Simulation summary

1. Zr2TiN in Immm: DFT-r2SCAN formation enthalpy -1.04 eV per atom
2. MnGaO3 in P-1: DFT-HSE06 calculated minimum direct energy gap 3.68 eV, ρ_calc 5.23 g cm⁻³
3. LiMg3Ga3Te8 in Pc: DFT-r2SCAN cell volume per atom 32.4 Å³/atom
4. Sc4Mg23 in F-43m: DFT-r2SCAN formation enthalpy 0.01 eV per atom
5. AuSnAsTe in R3m: r2SCAN+rVV10 calculated E_gap 0.00 eV
6. Heusler-type Mn3Si: DFT-r2SCAN ρ_calc 7.12 g cm⁻³, energy above the lowest-energy combination of other phases 80 meV/atom, cohesive energy Ec 3.79 eV per atom, total DOS at the Fermi energy 0.52 per eV per atom [observed: density = 6.71 g/cm³ (low temperature form, pycnometry)]
7. LaHI2 in P63/mmc: r2SCAN+rVV10 calculated minimum direct energy gap 3.39 eV
8. CaHf8O17 in R3, (10-11) surface: DFT-r2SCAN γ_surf 1.40 J/m2
9. FrRb11(OCN)11(SeCN) in P1, (212) facet: DFT-r2SCAN γ_surf 0.19 J/m2
10. BaLaThSc2SiSbS in P4/nmm: DFT-r2SCAN (remark: the magnetic order is undecided) maximum magnetic moment on an individual atom 0.43 μB, saturation magnetisation μ_0M_s 0.11 T, unsigned degree of spin polarisation at EF 29 %, energy of the lowest non-ferromagnetic order relative to the ferromagnetic state 1.7 meV per magnetic atom
11. Nb2Si in P6222: DFT-PBEsol net magnetization 0.00 μ_B/atom
12. CaAl2Te2S2 in R-3m: DFT-r2SCAN net magnetization 0.00 μ_B/atom
13. Ni2B in Cmce: DFT-r2SCAN cell volume per atom 9.0 Å³/atom [observed: Ni2B (I4/mcm): volume = 8.82 Å³/atom (diffraction)]
14. Mg2Ti2C in P-3m1, (0001) surface, slab: large: RPBE Cl adsorption energy (RPBE) -1.91 eV, E_ads of OH (RPBE) -1.60 eV, E_ads(Cl) − E_ads(OH) (RPBE) -0.30 eV
15. Sr3Ca3RhPd2(001) slab in Pnma: DFT-r2SCAN work function 2.54 eV
16. LaPaTi2N4 in Pmmn: DFT-r2SCAN shear modulus 107 GPa, Young's modulus (Y) 271 GPa
17. Ru3Sn in Cmcm: DFT (LDA) bulk modulus 248 GPa
18. Ca8Hf3GeO16 in P21/m: HSEsol ρ_calc 5.51 g cm⁻³
19. Pt6Al3Ge2Si in P21: DFT-PBEsol shear modulus 53 GPa, Young's modulus (Y) 143 GPa
20. Cs3Mo12O36(AsO4) in I23: a learned potential, on slabs that it relaxed and DFT didn't area-weighted surface energy of the Wulff shape (MLIP-relaxed slabs, no DFT relaxation) 0.20 J/m2, Wulff area fraction of the main facet family from slabs relaxed with a machine-learning potential but not with DFT 78 %, equilibrium morphology flatness from MLFF-optimised slabs without DFT re-optimisation 1, elongation of the Wulff polyhedron based on surface slabs relaxed by a machine-learned force field instead of DFT 1, Wulff shape sphericity (MLIP-relaxed slabs, no DFT relaxation) 0.88
21. Sc13NbGe7Se7 in R3: DFT-HSE06 calculated E_gap 0.00 eV
22. CaMo3Se4 in P-1: DFT-r2SCAN cell volume per atom 22.8 Å³/atom
23. SrLaBiTe in P4/mmm: r2SCAN+rVV10 formation enthalpy -1.63 eV per atom
24. PbCu4Au3O12 in Cmmm: DFT-r2SCAN cell volume per atom 11.4 Å³/atom
25. Hg2Ni2O7 in Fd-3m: DFT-r2SCAN ρ_calc 8.92 g cm⁻³, energy above the lowest-energy combination of other phases 147 meV/atom, cohesive energy Ec 3.23 eV per atom, total DOS at the Fermi energy 0.34 per eV per atom
26. Li2InBS4 in Pc: DFT-HSE06 net magnetization 0.00 μ_B/atom
27. inverse perovskite Ba3GeO(100) slab in Pnma: DFT-r2SCAN r2SCAN E_ads(CH4, molecular) -0.10 eV
28. ordered In0.5Al0.5Cl2 in P21/c: DFT-r2SCAN ρ_calc 2.63 g cm⁻³, energy above the lowest-energy combination of other phases -53 meV/atom, cohesive energy Ec 3.44 eV per atom
29. Co3Ga2Sb in P4/nmm: DFT-r2SCAN net magnetization 0.00 μ_B/atom
30. S6O17 in P1: r2SCAN+rVV10 self-trapping energy of the hole polaron 1.17 eV, ε_STH − ε_VBM 2.55 eV
31. Sn3O4F4 in P2/c: r2SCAN+rVV10 cell volume per atom 12.9 Å³/atom
32. ZrGeO4 in I41/a, ion: O, by: vacancy, directions: 1: a search for hops corrected in HSE06 (with a learned potential, which alone relaxed some or all structures) HSE06 migration energy for vacancy-mediated O diffusion along the most favorable pathway 1.35 eV